Relaxed structures from a DFT study of Pd on Mo's site in MoS2 (R3m)

They can include metastable forms and reference structures, such as a clean host or a free molecule. Learned potentials proposed many of the starting structures, and made any amorphous part.

A periodic cell (Mo15PdS32, charge -2, atomic moments summing to 1.7 μB), relaxed in r2SCAN+rVV10:
48
Lattice="6.3508 -3.6667 -6.1949 0 7.3333 -6.1949 6.3508 3.6667 6.1949" pbc="T T T"
S 6.354 -1.673 -7.855
S 4.76 0.976 -7.787
S 3.192 3.686 -7.756
S 6.353 3.693 -7.769
S 9.515 3.686 -7.757
S 1.622 6.442 -7.667
S 11.084 6.441 -7.668
Mo 4.776 -0.856 -6.259
Mo 3.197 1.859 -6.208
Mo 6.355 1.862 -6.225
Mo 9.513 1.86 -6.209
Mo 1.671 4.547 -6.155
Mo 11.038 4.547 -6.156
Mo 4.784 4.594 -6.199
Mo 7.925 4.594 -6.199
S 6.356 -1.843 -4.783
S 4.78 0.93 -4.668
S 7.929 0.93 -4.669
S 3.236 3.643 -4.615
S 9.473 3.643 -4.616
S 6.354 3.67 -4.646
S 1.743 6.364 -4.555
S 4.812 6.416 -4.621
S 7.897 6.416 -4.621
S 10.964 6.362 -4.554
S 4.791 -0.918 -1.577
S 7.916 -0.918 -1.577
S 3.179 1.836 -1.566
S 6.354 1.847 -1.563
S 9.529 1.836 -1.565
S 1.597 4.643 -1.593
S 4.77 4.609 -1.56
S 7.937 4.609 -1.559
S 6.354 7.37 -1.511
Mo 1.584 2.811 -0.064
Mo 3.277 0.017 0.01
Mo 6.355 -0.005 -0.012
Mo 9.432 0.016 0.01
Mo 4.762 2.769 -0.017
Mo 7.948 2.769 -0.016
Mo 6.355 5.515 0.007
Pd 6.354 10.426 0.154
S 3.156 1.866 1.52
S 6.355 1.852 1.533
S 9.554 1.865 1.521
S 4.758 4.595 1.545
S 7.951 4.595 1.545
S 6.354 7.335 1.563

A periodic cell (Mo15PdS32), relaxed in r2SCAN+rVV10 with forces of up to 0.15 eV/Å left:
48
Lattice="6.3508 -3.6667 -6.1949 0 7.3333 -6.1949 6.3508 3.6667 6.1949" pbc="T T T"
S 6.364 -1.697 -7.78
S 7.948 0.973 -7.764
S 6.351 3.67 -7.761
S 1.678 6.369 -7.773
S 9.517 3.661 -7.749
S 7.933 6.411 -7.749
S 11.095 6.394 -7.712
Mo 7.939 -0.821 -6.202
Mo 9.529 1.842 -6.194
Mo 6.348 1.852 -6.199
Mo 4.775 4.583 -6.2
Mo 7.927 4.578 -6.194
Mo 11.09 4.574 -6.184
Mo 3.25 7.284 -6.203
Mo 9.519 7.299 -6.183
S 6.363 -1.711 -4.636
S 4.76 0.936 -4.635
S 7.946 0.968 -4.63
S 3.181 3.661 -4.643
S 6.347 3.67 -4.635
S 9.507 3.654 -4.631
S 1.662 6.377 -4.643
S 4.8 6.403 -4.624
S 7.922 6.407 -4.631
S 11.061 6.373 -4.627
S 4.808 -0.929 -1.575
S 6.356 1.833 -1.563
S 4.766 4.579 -1.557
S 7.932 4.569 -1.553
S 11.107 4.604 -1.566
S 6.344 7.319 -1.551
S 9.53 7.323 -1.56
S 3.184 1.841 -1.543
S 9.534 1.827 -1.544
Mo 6.352 0.007 0
Pd 0.505 0.302 -0.024
Mo 7.934 2.736 0.003
Mo 4.779 2.752 -0.001
Mo 11.082 2.799 -0.003
Mo 6.343 5.49 0.002
Mo 9.525 5.5 -0.003
Mo 7.937 8.19 -0.005
S 3.181 1.839 1.536
S 6.352 1.833 1.566
S 9.536 1.834 1.553
S 4.764 4.577 1.562
S 7.935 4.571 1.556
S 6.351 7.32 1.554

A periodic cell (Mo15PdS32, atomic moments summing to 1.7 μB), relaxed in r2SCAN+rVV10 with forces of up to 0.13 eV/Å left:
48
Lattice="6.3508 -3.6667 -6.1949 0 7.3333 -6.1949 6.3508 3.6667 6.1949" pbc="T T T"
S 7.942 0.951 -7.76
S 9.506 3.65 -7.755
S 6.346 3.665 -7.761
S 1.644 6.35 -7.751
S 7.92 6.408 -7.755
S 11.028 6.364 -7.778
S 6.327 -1.738 -7.747
Mo 7.925 -0.846 -6.195
Mo 3.178 1.837 -6.201
Mo 6.345 1.847 -6.198
Mo 4.768 4.579 -6.2
Mo 7.922 4.576 -6.199
Mo 11.076 4.569 -6.202
Mo 3.228 7.285 -6.199
Mo 9.493 7.314 -6.199
S 6.327 -1.73 -4.64
S 4.756 0.946 -4.629
S 7.943 0.956 -4.63
S 3.194 3.648 -4.631
S 6.346 3.668 -4.638
S 9.507 3.655 -4.641
S 1.653 6.346 -4.639
S 4.787 6.401 -4.626
S 7.921 6.407 -4.641
S 11.033 6.369 -4.616
S 4.788 -0.931 -1.574
S 6.346 1.83 -1.56
S 9.52 1.822 -1.551
S 4.763 4.573 -1.559
S 7.933 4.578 -1.555
S 11.108 4.611 -1.572
S 6.333 7.33 -1.552
S 9.543 7.314 -1.574
S 3.164 1.832 -1.544
Mo 6.339 -0.001 -0.002
Pd 0.442 0.249 0.006
Mo 4.763 2.744 -0.002
Mo 7.93 2.744 -0.002
Mo 11.071 2.819 -0.002
Mo 3.175 5.499 -0.002
Mo 6.342 5.493 -0.003
Mo 7.973 8.179 -0.004
S 3.167 1.831 1.542
S 9.519 1.823 1.547
S 7.934 4.58 1.549
S 6.332 7.333 1.543
S 6.346 1.831 1.557
S 4.763 4.572 1.558

A periodic cell (Mo15PdS32, charge +2), relaxed in r2SCAN+rVV10 with forces of up to 0.16 eV/Å left:
48
Lattice="6.3508 -3.6667 -6.1949 0 7.3333 -6.1949 6.3508 3.6667 6.1949" pbc="T T T"
S 6.368 3.677 -7.755
S 9.542 3.688 -7.692
S 7.953 6.412 -7.711
S 11.105 6.42 -7.609
Mo 4.781 -0.889 -6.212
Mo 6.359 1.846 -6.208
Mo 1.616 4.59 -6.206
Mo 4.778 4.591 -6.207
Mo 7.921 4.577 -6.157
Mo 11.073 4.597 -6.072
Mo 9.498 7.298 -6.097
S 6.372 -1.829 -4.736
S 4.773 0.926 -4.657
S 7.947 0.913 -4.656
S 3.189 3.674 -4.656
S 1.602 6.439 -4.73
S 9.474 3.609 -4.593
S 6.327 3.658 -4.627
S 4.761 6.424 -4.646
S 7.869 6.407 -4.589
S 10.882 6.278 -4.422
S 1.738 -0.978 -1.667
S 0.025 1.989 -1.662
S 4.837 -0.923 -1.595
S 6.391 1.845 -1.561
S 3.229 1.869 -1.603
S 4.795 4.607 -1.556
S 11.109 4.601 -1.565
S 1.619 4.653 -1.587
S 9.535 7.323 -1.56
S 9.541 1.793 -1.518
S 7.934 4.582 -1.546
S 6.316 7.369 -1.505
Pd 0.328 0.17 -0.228
Mo 3.243 -0.006 -0.069
Mo 1.615 2.805 -0.065
Mo 6.352 0.018 0.002
Mo 7.961 2.75 0.017
Mo 4.794 2.764 -0.018
Mo 3.194 5.494 0.009
Mo 6.361 5.516 0.021
Mo 9.524 5.502 -0.006
S 3.185 1.839 1.5
S 6.356 1.848 1.562
S 9.554 1.845 1.586
S 4.783 4.575 1.567
S 7.952 4.589 1.571
S 6.376 7.345 1.594

A periodic cell (Mo15PdS32, charge +2, atomic moments summing to 1.6 μB), relaxed in r2SCAN+rVV10 with forces of up to 0.28 eV/Å left:
48
Lattice="6.3508 -3.6667 -6.1949 0 7.3333 -6.1949 6.3508 3.6667 6.1949" pbc="T T T"
S 6.372 -1.662 -7.822
S 4.766 0.958 -7.75
S 1.61 6.397 -7.756
S 7.937 6.41 -7.75
S 6.36 3.686 -7.748
S 11.135 6.417 -7.669
Mo 4.794 -0.854 -6.202
Mo 7.957 -0.839 -6.218
Mo 3.176 1.84 -6.195
Mo 6.366 1.859 -6.196
Mo 4.768 4.59 -6.196
Mo 7.948 4.587 -6.186
Mo 3.205 7.309 -6.207
Mo 9.508 7.279 -6.185
S 6.365 -1.725 -4.653
S 1.56 6.405 -4.686
S 4.768 0.951 -4.644
S 7.96 0.951 -4.638
S 3.187 3.668 -4.629
S 6.353 3.679 -4.636
S 9.518 3.651 -4.61
S 11.052 6.347 -4.586
S 4.765 6.417 -4.635
S 7.926 6.406 -4.619
S 4.785 -0.914 -1.564
S 3.187 1.843 -1.56
S 6.371 1.838 -1.558
S 1.616 4.647 -1.566
S 4.778 4.577 -1.554
S 7.95 4.566 -1.555
S 3.182 7.34 -1.559
S 9.54 7.329 -1.57
S 9.564 1.814 -1.541
S 6.351 7.306 -1.548
Pd 0.212 0.259 -0.088
Mo 6.359 0.009 0.005
Mo 4.78 2.743 -0.002
Mo 7.963 2.735 0.003
Mo 3.201 5.51 0.005
Mo 6.367 5.475 0.005
Mo 4.759 8.181 0.027
Mo 7.959 8.183 -0.007
S 3.173 1.837 1.541
S 9.57 1.818 1.548
S 6.364 1.837 1.563
S 4.777 4.566 1.562
S 7.956 4.564 1.562
S 6.37 7.301 1.562

A periodic cell (Mo15PdS32, charge +4), relaxed in r2SCAN+rVV10 with forces of up to 0.17 eV/Å left:
48
Lattice="6.3508 -3.6667 -6.1949 0 7.3333 -6.1949 6.3508 3.6667 6.1949" pbc="T T T"
S 4.759 0.931 -7.751
S 3.187 3.657 -7.751
S 6.355 3.662 -7.75
S 6.357 -1.796 -7.726
S 1.634 6.41 -7.733
S 11.076 6.411 -7.732
Mo 6.354 1.834 -6.189
Mo 1.613 4.568 -6.198
Mo 4.771 4.585 -6.195
Mo 7.938 4.585 -6.196
Mo 11.097 4.567 -6.199
S 6.351 -1.801 -4.664
S 1.635 6.414 -4.667
S 11.077 6.418 -4.672
S 4.757 0.927 -4.635
S 7.949 0.927 -4.631
S 3.186 3.663 -4.638
S 6.354 3.668 -4.634
S 9.523 3.665 -4.638
S 4.795 6.411 -4.625
S 7.914 6.412 -4.626
S 4.798 -0.926 -1.579
S 7.909 -0.927 -1.581
S 3.188 1.84 -1.564
S 9.52 1.84 -1.569
S 6.352 1.85 -1.574
S 1.6 4.595 -1.554
S 4.773 4.58 -1.565
S 7.933 4.581 -1.567
S 3.17 7.323 -1.556
S 6.354 7.329 -1.563
Pd 0.009 0.004 -0.007
Mo 3.24 -0.005 -0.007
Mo 6.354 0.024 -0.006
Mo 9.467 -0.005 -0.01
Mo 1.613 2.782 0.002
Mo 4.772 2.752 -0.004
Mo 7.937 2.751 -0.007
Mo 11.094 2.783 -0.002
Mo 3.196 5.494 0.003
Mo 6.354 5.502 -0.007
Mo 9.512 5.494 0.001
S 3.194 1.839 1.561
S 6.356 1.848 1.561
S 9.515 1.839 1.557
S 4.78 4.582 1.56
S 7.93 4.58 1.558
S 6.354 7.328 1.555

A periodic cell (Mo15PdS32, charge -4), relaxed in r2SCAN+rVV10 with forces of up to 0.14 eV/Å left:
48
Lattice="6.3508 -3.6667 -6.1949 0 7.3333 -6.1949 6.3508 3.6667 6.1949" pbc="T T T"
S 4.776 0.936 -7.763
S 7.924 0.936 -7.762
S 3.22 3.645 -7.775
S 9.479 3.646 -7.775
S 6.349 3.665 -7.769
S 4.81 6.39 -7.786
S 7.891 6.39 -7.785
S 6.35 -1.764 -7.732
S 1.693 6.399 -7.73
S 11.007 6.399 -7.73
Mo 4.762 -0.846 -6.191
Mo 7.937 -0.845 -6.19
Mo 6.349 1.849 -6.201
Mo 3.218 1.856 -6.198
Mo 9.482 1.858 -6.197
Mo 1.682 4.499 -6.196
Mo 11.017 4.501 -6.196
Mo 4.785 4.577 -6.202
Mo 7.914 4.577 -6.202
Mo 3.313 7.322 -6.191
Mo 6.35 7.291 -6.197
Mo 9.387 7.322 -6.191
S 1.693 6.393 -4.656
S 11.007 6.394 -4.655
S 6.35 -1.752 -4.649
S 4.777 0.946 -4.629
S 7.923 0.947 -4.629
S 3.225 3.644 -4.622
S 9.474 3.646 -4.621
S 6.349 3.667 -4.637
S 4.813 6.385 -4.609
S 7.887 6.385 -4.608
S 3.154 1.834 -1.527
S 6.349 1.827 -1.542
S 9.543 1.833 -1.528
S 4.751 4.584 -1.544
S 7.948 4.584 -1.544
S 6.349 7.329 -1.532
Mo 4.751 2.751 0.005
Mo 7.947 2.75 0.004
Mo 6.349 5.499 0.002
Pd 6.35 10.312 0.001
S 3.155 1.832 1.537
S 6.35 1.827 1.548
S 9.544 1.833 1.536
S 7.95 4.59 1.549
S 6.349 7.331 1.532
S 4.749 4.59 1.55

A periodic cell (Mo15PdS32, charge -3, atomic moments summing to 0.9 μB), relaxed in r2SCAN+rVV10 with forces of up to 0.16 eV/Å left:
48
Lattice="6.3508 -3.6667 -6.1949 0 7.3333 -6.1949 6.3508 3.6667 6.1949" pbc="T T T"
S 6.35 -1.739 -7.752
S 4.77 0.937 -7.759
S 7.929 0.938 -7.758
S 3.216 3.642 -7.77
S 9.483 3.643 -7.77
S 6.349 3.665 -7.775
S 4.808 6.393 -7.781
S 7.893 6.393 -7.78
S 1.692 6.39 -7.733
S 11.008 6.39 -7.734
Mo 4.766 -0.859 -6.194
Mo 7.932 -0.859 -6.193
Mo 3.198 1.845 -6.197
Mo 9.502 1.845 -6.196
Mo 6.349 1.856 -6.201
Mo 1.674 4.517 -6.195
Mo 11.025 4.518 -6.196
Mo 4.79 4.573 -6.202
Mo 7.909 4.573 -6.202
Mo 3.293 7.319 -6.192
Mo 6.35 7.303 -6.197
Mo 9.407 7.32 -6.192
S 6.35 -1.733 -4.634
S 4.772 0.945 -4.633
S 7.927 0.946 -4.633
S 3.223 3.642 -4.624
S 9.477 3.643 -4.625
S 6.349 3.667 -4.631
S 1.695 6.384 -4.65
S 4.81 6.387 -4.614
S 7.889 6.387 -4.614
S 11.005 6.384 -4.649
S 3.156 1.833 -1.531
S 6.349 1.828 -1.548
S 9.542 1.833 -1.532
S 4.759 4.578 -1.549
S 7.939 4.578 -1.55
S 6.349 7.329 -1.535
Mo 4.758 2.748 0.004
Mo 7.94 2.748 0.004
Mo 6.349 5.494 0.003
Pd 6.35 10.346 0.004
S 3.156 1.832 1.539
S 9.542 1.833 1.539
S 6.349 7.331 1.537
S 6.349 1.827 1.553
S 4.757 4.583 1.557
S 7.942 4.583 1.556

A periodic cell (Mo15PdS32, charge -1, atomic moments summing to 0.9 μB), relaxed in r2SCAN+rVV10 with forces of up to 0.19 eV/Å left:
48
Lattice="6.3508 -3.6667 -6.1949 0 7.3333 -6.1949 6.3508 3.6667 6.1949" pbc="T T T"
S 6.353 3.692 -7.762
S 3.181 3.694 -7.744
S 9.525 3.692 -7.744
S 1.604 6.464 -7.628
S 11.101 6.461 -7.63
Mo 3.189 1.849 -6.211
Mo 6.355 1.85 -6.232
Mo 9.521 1.848 -6.211
Mo 4.781 4.593 -6.192
Mo 7.928 4.593 -6.192
Mo 1.669 4.578 -6.137
Mo 11.039 4.577 -6.138
S 6.355 -1.935 -4.833
S 4.782 0.897 -4.686
S 7.927 0.897 -4.686
S 3.238 3.632 -4.613
S 9.471 3.632 -4.613
S 6.354 3.658 -4.646
S 4.815 6.422 -4.615
S 7.893 6.421 -4.614
S 1.767 6.356 -4.527
S 10.939 6.353 -4.527
S 4.791 -0.92 -1.577
S 7.916 -0.921 -1.577
S 3.201 1.839 -1.591
S 6.354 1.844 -1.574
S 9.509 1.838 -1.59
S 1.603 4.638 -1.601
S 4.78 4.619 -1.566
S 7.928 4.619 -1.566
S 11.105 4.638 -1.601
S 6.354 7.396 -1.497
Mo 1.598 2.78 -0.101
Mo 11.115 2.78 -0.102
Mo 3.285 0.036 0.011
Mo 6.355 -0.004 -0.013
Mo 9.424 0.034 0.012
Mo 4.769 2.774 -0.027
Mo 7.942 2.774 -0.027
Mo 6.355 5.526 0.011
Pd 6.353 10.469 0.227
S 3.167 1.88 1.515
S 6.355 1.856 1.529
S 9.544 1.879 1.515
S 4.762 4.596 1.543
S 7.947 4.596 1.543
S 6.354 7.34 1.581
S 6.355 5.663 4.496

A periodic cell (Mo15PdS32, charge -1, atomic moments summing to 2.6 μB), relaxed in r2SCAN+rVV10 with forces of up to 0.17 eV/Å left:
48
Lattice="6.3508 -3.6667 -6.1949 0 7.3333 -6.1949 6.3508 3.6667 6.1949" pbc="T T T"
S 6.355 -1.631 -7.879
S 4.755 0.989 -7.792
S 3.184 3.685 -7.752
S 6.354 3.694 -7.769
S 9.524 3.686 -7.753
S 1.614 6.436 -7.667
S 11.095 6.437 -7.667
Mo 4.777 -0.84 -6.268
Mo 7.932 -0.838 -6.268
Mo 3.185 1.857 -6.208
Mo 6.354 1.866 -6.227
Mo 9.524 1.857 -6.209
Mo 1.643 4.543 -6.154
Mo 11.066 4.544 -6.156
Mo 4.782 4.592 -6.196
Mo 7.926 4.592 -6.196
Mo 3.258 7.324 -6.181
Mo 9.451 7.324 -6.181
S 6.356 -1.805 -4.768
S 4.776 0.937 -4.67
S 7.933 0.938 -4.671
S 3.225 3.644 -4.616
S 9.484 3.645 -4.617
S 6.355 3.668 -4.643
S 1.735 6.36 -4.557
S 4.815 6.409 -4.619
S 7.894 6.41 -4.619
S 10.973 6.359 -4.557
S 4.793 -0.924 -1.572
S 7.916 -0.924 -1.572
S 3.17 1.824 -1.566
S 6.354 1.842 -1.569
S 9.538 1.824 -1.565
S 4.773 4.595 -1.563
S 7.936 4.595 -1.562
S 1.603 4.657 -1.598
S 6.354 7.352 -1.518
Mo 6.354 0.007 -0.008
Mo 4.763 2.76 -0.018
Mo 7.946 2.759 -0.017
Mo 6.354 5.502 0.006
Pd 6.354 10.527 0.173
S 3.142 1.861 1.515
S 6.354 1.852 1.539
S 9.567 1.86 1.515
S 4.759 4.583 1.547
S 7.949 4.582 1.547
S 6.354 7.315 1.571

A periodic cell (Mo15PdS32, charge +1, atomic moments summing to 0.9 μB), relaxed in r2SCAN+rVV10 with forces of up to 0.19 eV/Å left:
48
Lattice="6.3508 -3.6667 -6.1949 0 7.3333 -6.1949 6.3508 3.6667 6.1949" pbc="T T T"
S 6.371 3.681 -7.757
S 9.544 3.692 -7.705
S 7.967 6.415 -7.711
S 11.162 6.444 -7.572
Mo 4.77 -0.872 -6.212
Mo 3.181 1.838 -6.202
Mo 6.361 1.853 -6.209
Mo 4.78 4.591 -6.208
Mo 7.928 4.581 -6.161
Mo 11.084 4.58 -6.088
Mo 9.508 7.294 -6.089
S 6.38 -1.789 -4.727
S 4.776 0.935 -4.651
S 7.95 0.932 -4.652
S 3.192 3.674 -4.653
S 1.602 6.431 -4.733
S 9.483 3.62 -4.591
S 6.334 3.664 -4.63
S 4.768 6.42 -4.646
S 7.877 6.405 -4.589
S 10.927 6.3 -4.454
S 1.737 -0.981 -1.663
S 0.028 2.024 -1.669
S 4.84 -0.923 -1.592
S 6.39 1.842 -1.56
S 3.224 1.866 -1.594
S 4.79 4.604 -1.555
S 11.112 4.609 -1.57
S 1.622 4.668 -1.588
S 9.538 7.324 -1.565
S 9.548 1.797 -1.512
S 7.938 4.575 -1.544
S 6.325 7.352 -1.515
Pd 0.409 0.249 -0.213
Mo 3.249 -0.02 -0.065
Mo 1.613 2.832 -0.062
Mo 6.358 0.016 0.003
Mo 7.957 2.745 0.019
Mo 4.795 2.763 -0.016
Mo 3.194 5.506 0.009
Mo 6.36 5.506 0.019
Mo 7.96 8.225 -0.013
S 3.182 1.838 1.497
S 6.355 1.844 1.564
S 9.563 1.853 1.584
S 4.779 4.575 1.566
S 7.955 4.584 1.568
S 6.383 7.335 1.585

A periodic cell (Mo15PdS32, charge +1, atomic moments summing to 2.4 μB), relaxed in r2SCAN+rVV10 with forces of up to 0.16 eV/Å left:
48
Lattice="6.3508 -3.6667 -6.1949 0 7.3333 -6.1949 6.3508 3.6667 6.1949" pbc="T T T"
S 6.332 -1.736 -7.754
S 4.767 0.951 -7.763
S 3.207 3.652 -7.765
S 6.369 3.673 -7.751
S 1.666 6.354 -7.763
S 11.124 6.428 -7.703
Mo 7.937 -0.861 -6.201
Mo 3.184 1.841 -6.196
Mo 6.359 1.849 -6.194
Mo 1.63 4.518 -6.2
Mo 4.782 4.584 -6.197
Mo 7.949 4.59 -6.191
Mo 3.23 7.3 -6.205
S 6.333 -1.75 -4.655
S 1.654 6.362 -4.653
S 11.107 6.419 -4.661
S 4.768 0.949 -4.628
S 7.953 0.944 -4.634
S 3.205 3.657 -4.629
S 6.364 3.674 -4.636
S 9.525 3.666 -4.626
S 4.792 6.409 -4.629
S 7.932 6.415 -4.624
S 4.801 -0.926 -1.572
S 7.94 -0.918 -1.564
S 3.174 1.836 -1.554
S 6.352 1.839 -1.559
S 9.517 1.841 -1.551
S 1.604 4.618 -1.56
S 4.769 4.58 -1.556
S 7.94 4.584 -1.554
S 3.18 7.336 -1.557
S 6.351 7.324 -1.551
Mo 6.357 0.006 -0.001
Mo 9.483 0.012 0.009
Pd 0.327 0.179 -0.026
Mo 4.766 2.749 -0.003
Mo 7.933 2.756 0.002
Mo 11.072 2.822 -0.002
Mo 3.189 5.51 0.003
Mo 6.353 5.495 0.002
Mo 4.755 8.22 0.009
S 3.173 1.832 1.542
S 6.347 1.838 1.558
S 9.519 1.847 1.559
S 4.769 4.576 1.559
S 7.942 4.587 1.557
S 6.358 7.325 1.555

A periodic cell (Mo15PdS32, charge +3, atomic moments summing to 0.7 μB), relaxed in r2SCAN+rVV10 with forces of up to 0.15 eV/Å left:
48
Lattice="6.3508 -3.6667 -6.1949 0 7.3333 -6.1949 6.3508 3.6667 6.1949" pbc="T T T"
S 6.354 3.663 -7.755
S 1.67 6.381 -7.783
S 11.04 6.384 -7.78
S 6.353 -1.786 -7.694
S 4.76 0.933 -7.738
S 7.947 0.933 -7.74
Mo 4.764 -0.875 -6.169
Mo 7.945 -0.876 -6.172
Mo 6.354 1.849 -6.184
Mo 1.612 4.574 -6.216
Mo 4.773 4.585 -6.202
Mo 7.936 4.586 -6.202
Mo 3.222 7.323 -6.203
Mo 9.486 7.323 -6.2
S 1.633 6.417 -4.677
S 11.076 6.417 -4.676
S 6.355 -1.696 -4.579
S 4.757 0.952 -4.622
S 7.952 0.951 -4.624
S 3.182 3.671 -4.643
S 6.354 3.68 -4.635
S 9.527 3.671 -4.645
S 4.793 6.411 -4.634
S 7.914 6.41 -4.634
S 4.796 -0.921 -1.577
S 7.914 -0.921 -1.576
S 3.17 1.845 -1.55
S 6.355 1.852 -1.567
S 4.77 4.577 -1.56
S 7.939 4.577 -1.559
S 3.164 7.315 -1.565
S 6.355 7.317 -1.572
S 9.545 7.314 -1.564
S 9.539 1.845 -1.547
Pd 6.359 10.827 -0.087
Mo 6.354 0.024 -0.009
Mo 4.769 2.751 0.002
Mo 7.94 2.751 0.005
Mo 3.192 5.499 0.004
Mo 6.354 5.498 -0.007
Mo 9.515 5.499 0.006
Mo 4.746 8.241 -0.022
S 6.354 7.336 1.541
S 3.182 1.836 1.562
S 6.353 1.843 1.564
S 9.526 1.835 1.565
S 4.779 4.584 1.562
S 7.928 4.584 1.564

A periodic cell (Mo15PdS32, charge +2), relaxed in r2SCAN+rVV10 with forces of up to 0.17 eV/Å left:
48
Lattice="6.3508 -3.6667 -6.1949 0 7.3333 -6.1949 6.3508 3.6667 6.1949" pbc="T T T"
S 3.204 3.641 -7.755
S 6.344 3.671 -7.759
S 9.508 3.67 -7.756
S 1.707 6.346 -7.799
S 6.321 -1.744 -7.738
S 7.926 0.936 -7.738
Mo 7.918 -0.88 -6.185
Mo 4.736 -0.85 -6.174
Mo 9.524 1.844 -6.199
Mo 6.337 1.857 -6.185
Mo 1.624 4.609 -6.246
Mo 4.775 4.591 -6.198
Mo 7.92 4.6 -6.206
Mo 11.084 4.597 -6.217
Mo 3.205 7.309 -6.166
S 9.514 3.679 -4.659
S 6.322 -1.737 -4.608
S 7.933 0.943 -4.637
S 4.736 0.968 -4.617
S 3.172 3.682 -4.649
S 6.351 3.685 -4.632
S 1.694 6.398 -4.631
S 4.808 6.418 -4.631
S 7.907 6.424 -4.63
S 11.013 6.4 -4.639
S 4.775 -0.906 -1.561
S 7.898 -0.907 -1.583
S 11.029 -0.929 -1.59
S 6.327 1.859 -1.563
S 4.751 4.588 -1.562
S 7.917 4.6 -1.56
S 6.347 7.353 -1.578
S 3.145 1.827 -1.537
S 9.5 1.869 -1.546
S 11.089 4.621 -1.546
Mo 6.353 0.029 -0.006
Mo 9.455 -0.002 -0.014
Pd 12.342 0.189 0.008
Mo 4.741 2.76 0.004
Mo 7.904 2.774 0.003
Mo 6.336 5.527 -0.012
Mo 9.501 5.508 0.011
S 6.348 7.376 1.523
S 3.16 1.841 1.566
S 6.328 1.854 1.563
S 9.486 1.854 1.554
S 4.758 4.603 1.553
S 7.9 4.604 1.564

A periodic cell (Mo15PdS32, charge +1, atomic moments summing to 0.9 μB), relaxed in r2SCAN+rVV10 with forces of up to 0.15 eV/Å left:
48
Lattice="6.3508 -3.6667 -6.1949 0 7.3333 -6.1949 6.3508 3.6667 6.1949" pbc="T T T"
S 9.466 3.618 -7.763
S 10.947 6.322 -7.837
S 7.869 6.392 -7.766
S 6.336 -1.795 -7.698
S 7.918 0.919 -7.735
S 6.313 3.643 -7.75
S 1.619 6.377 -7.71
S 4.757 6.394 -7.746
Mo 7.921 -0.865 -6.154
Mo 6.326 1.828 -6.178
Mo 9.509 1.818 -6.189
Mo 4.749 4.567 -6.181
Mo 7.897 4.561 -6.202
Mo 11.049 4.576 -6.242
Mo 3.22 7.283 -6.157
Mo 6.322 7.328 -6.185
Mo 9.474 7.285 -6.237
S 9.499 3.656 -4.652
S 11.07 6.397 -4.709
S 6.337 -1.716 -4.569
S 4.731 0.915 -4.622
S 7.931 0.955 -4.608
S 3.161 3.638 -4.628
S 6.331 3.655 -4.624
S 1.696 6.341 -4.559
S 4.79 6.388 -4.602
S 7.911 6.395 -4.644
S 6.323 1.821 -1.554
S 9.513 1.824 -1.558
S 4.744 4.561 -1.553
S 7.912 4.564 -1.552
S 6.334 7.326 -1.557
S 3.151 1.819 -1.511
S 11.088 4.578 -1.541
S 9.506 7.312 -1.538
Mo 4.755 2.741 0.017
Mo 7.914 2.727 -0.001
Mo 11.072 2.769 0.017
Mo 6.322 5.49 -0.001
Mo 9.496 5.481 0.011
Mo 7.93 8.21 0.019
Pd 0.409 0.209 0.122
S 9.502 1.801 1.545
S 6.3 7.332 1.541
S 3.175 1.834 1.578
S 6.339 1.823 1.572
S 4.751 4.576 1.568
S 7.904 4.56 1.558

A periodic cell (Mo15PdS32, charge +1, atomic moments summing to 0.9 μB), relaxed in r2SCAN+rVV10 with forces of up to 0.16 eV/Å left:
48
Lattice="6.3508 -3.6667 -6.1949 0 7.3333 -6.1949 6.3508 3.6667 6.1949" pbc="T T T"
S 6.332 -1.737 -7.762
S 7.929 0.941 -7.758
S 9.489 3.641 -7.77
S 6.338 3.662 -7.771
S 1.665 6.356 -7.794
S 11.011 6.364 -7.779
Mo 4.762 -0.881 -6.195
Mo 7.9 -0.883 -6.199
Mo 6.334 1.85 -6.203
Mo 9.515 1.83 -6.202
Mo 1.627 4.553 -6.218
Mo 4.758 4.577 -6.216
Mo 7.912 4.578 -6.211
Mo 11.047 4.556 -6.209
S 1.662 6.362 -4.653
S 6.332 -1.732 -4.636
S 4.738 0.948 -4.644
S 7.929 0.944 -4.644
S 3.184 3.646 -4.649
S 9.487 3.648 -4.642
S 6.333 3.673 -4.649
S 4.773 6.403 -4.65
S 7.892 6.404 -4.644
S 11.016 6.372 -4.646
S 4.778 -0.931 -1.591
S 7.897 -0.931 -1.586
S 3.14 1.831 -1.566
S 6.333 1.838 -1.574
S 9.526 1.832 -1.56
S 4.748 4.573 -1.569
S 7.917 4.572 -1.57
S 11.093 4.605 -1.565
S 6.334 7.318 -1.562
S 9.536 7.303 -1.583
Mo 3.209 -0.009 -0.026
Mo 6.334 0.003 -0.021
Mo 9.456 -0.006 -0.017
Mo 4.74 2.743 -0.015
Mo 7.926 2.744 -0.013
Mo 6.334 5.485 -0.012
Mo 9.506 5.495 -0.013
Pd 6.345 10.537 -0.036
S 3.146 1.824 1.534
S 6.332 1.832 1.54
S 9.515 1.829 1.54
S 4.753 4.57 1.549
S 7.916 4.574 1.548
S 6.338 7.324 1.531
